First-principles data

We ran r2SCAN meta-GGA on ordered Ga<sub>0.5</sub>Al<sub>0.5</sub>Sb<sub>0.25</sub>P<sub>0.25</sub>As<sub>0.5</sub> (space group Ama2) and found that its volume is 23.6 Å³/atom.
We ran rSCAN on Sr2ZrNbO6 (space group P4/mmm) and found that its density of states within about 0.2 eV of the Fermi level is 0.207 states/eV per atom.
When MoW<sub>2</sub>Ge<sub>3</sub>Si<sub>3</sub> (space group I4mm) ((001)-plane biaxial strain: +2%) is calculated with r2SCAN meta-GGA, the strain normal to the (001) plane is -0.706 %.
We ran DFT (PBE) on ZrSi5N8 (space group I-4) (-1.6% uniaxial strain along [100]) and found that its calculated band gap is 2.92 eV.
When ordered In<sub>0.5</sub>GaAl<sub>0.5</sub>O<sub>3</sub> (space group R3) (+1% uniaxial strain parallel to [1-100]) is calculated with SCAN (remark: doubtful), the hole mass (harmonic mean over directions) is 2.553 m_e.
We ran SCAN on GeSi<sub>5</sub>C<sub>6</sub> (space group P3m1) (at the lattice parameters of SnSi<sub>5</sub>C<sub>6</sub>) and found that its calculated smallest direct gap is 3.505 eV.
When C11b CuHf<sub>2</sub> ((001)-plane biaxial strain: +1.6%) is calculated with r2SCAN meta-GGA, the lattice constant a is 3.211 Å, the lattice constant c is 10.95 Å, the density is 12.38 g/cm³, the mean distance to the nearest neighbour is 2.840 Å, the shortest distance from Cu to its first shell of neighbours is 2.840 Å and the longest distance from Cu to its first shell of neighbours is 3.211 Å. As measured, unstrained CuHf2 (I4/mmm) has a = 3.17, c = 11.133 Å (X-ray powder diffraction).
We ran SevenNet-0 (machine-learned potential) on Lu<sub>2</sub>MgO<sub>4</sub> (space group I4/mmm) and found that its energy of formation is -3.09 eV/atom.
We ran DFT (PBEsol) on Ta2S5 (space group Cmmm) (at 3 GPa) and found that its density of states within about 0.2 eV of the Fermi level is 0.533 states/eV per atom.
When In<sub>6</sub>Se<sub>7</sub> (space group P2<sub>1</sub>/m) (+2% axial strain along [100] at fixed cross-section) is calculated with DFT (PBE), the mean distance to the nearest neighbour is 2.762 Å, the shortest distance from In to its first shell of neighbours is 2.687 Å and the longest distance from In to its first shell of neighbours is 3.522 Å.
When TaAl<sub>2</sub>SbO<sub>8</sub> (space group Cm) is calculated with PET-OMat-S (machine-learned potential), the bulk modulus is 173 GPa.
When SnHfSi<sub>2</sub>O<sub>8</sub> (space group I-4m2) ((001)-plane biaxial strain: -2.4%) is calculated with DFT (PBEsol), the calculated band gap is 3.18 eV.
When calcite-type FeBO3 (space group R-3c) is calculated with DFT (PBEsol) (remark: not the ground state), the net moment is 0.91 μB/atom.
When ordered Sn<sub>0.5</sub>Si<sub>0.5</sub>C (space group P-4m2) is calculated with DFT (PBE) (remark: without LO-TO splitting), the top optical phonon is 680 cm-1.
When FeTiSr<sub>2</sub>O<sub>6</sub> (space group Fm-3m) (-1.5% uniaxial strain parallel to [110]) is calculated with PET-OMat-S (machine-learned potential), the energy relative to the unstrained cell is 1.346 meV/atom and the uniaxial stress, positive in tension is -2.518 GPa.
When WTaC (space group P3m1) (at the lattice parameters of TaNbC) is calculated with DFT (PBEsol), the density of states within about 0.2 eV of the Fermi level is 0.356 states/eV per atom, the mean Fermi velocity is 6.508 10⁵ m/s, the Drude plasma energy (mean over directions) is 5.604 eV, the Drude plasma energy (in the basal plane) is 5.426 eV, the resistivity times mean free path, ρλ (mean over directions) is 11.10 10⁻¹⁶ Ω m² and the resistivity times mean free path, ρλ (in the basal plane) is 11.63 10⁻¹⁶ Ω m².
When 3C-SiC ((001)-plane biaxial strain: +1.5%) is calculated with PET-OMat-S (machine-learned potential), the volume is 10.7 Å³/atom. Experiment gives unstrained SiC (F-43m) a volume of 10.35 Å³/atom (diffraction).
We ran DFT (PBEsol) on HfTiCN (space group P4/mmm) ((001)-plane biaxial strain: +2%) and found that its lattice constant a is 3.169 Å, its lattice constant c is 4.420 Å, its density is 9.442 g/cm³, its mean distance to the nearest neighbour is 2.210 Å, its shortest distance from C to its first shell of neighbours is 2.210 Å and its longest distance from C to its first shell of neighbours is 2.241 Å.
We ran r2SCAN meta-GGA on NbCrO<sub>4</sub> (space group Pmn2<sub>1</sub>) and found that its net moment is 0.50 μB/atom.
When Sr2NbTiO6 (space group P4/mmm) (+4.5% shear strain between [110] and [001]) is calculated with DFT (PBE), the density of states within about 0.2 eV of the Fermi level is 0.183 states/eV per atom.
We ran PBEsol+D3 on a free-standing 2D crystal of Sn<sub>3</sub>CuO<sub>4</sub> (uniaxially strained in-plane by +6%, normal to a shortest lattice vector) and found that its net moment is 0.00 μB/atom.
When In<sub>8</sub>IrLa<sub>2</sub> (space group P4/mmm) ((001)-plane biaxial strain: +3.6%) is calculated with vdW-DF-cx, the density of states within about 0.4 eV of the Fermi level is 0.446 states/eV per atom, the energy relative to the unstrained cell is 22.64 meV/atom and the mean in-plane stress, positive in tension is 3.929 GPa.
When orthorhombic SnAg<sub>3</sub> is calculated with DFT (PBEsol), the volume is 18.2 Å³/atom. As measured, it has a volume of 18.49 Å³/atom (diffraction).
We ran GFN1-xTB (tight binding) on ZB InP (-2.25% axial strain along [110] at fixed cross-section) (remark: without LO-TO splitting) and found that its top optical phonon is 347 cm-1. Experimentally, unstrained InP (zinc blende, F-43m) has a highest zone-centre phonon of 305 cm⁻¹ (single crystal, 300 K, Raman scattering).